First-principles data

r2SCAN predicts that Na$_2$LaBiS$_4$ in #10 (ε_[100] = +1%, uniaxial) has a longest La–X distance (X = first-shell neighbor) of 2.898 Å and a mean transverse normal strain of -0.201 %.

As measured, unstrained V2O3 (R-3c) has a volume of 9.91 Å³/atom (diffraction). r2SCAN gives corundum-type V2O3 in R-3c (-1.2% biaxial strain in the (10-10) plane) a cell volume per atom of 9.9 Å³/atom.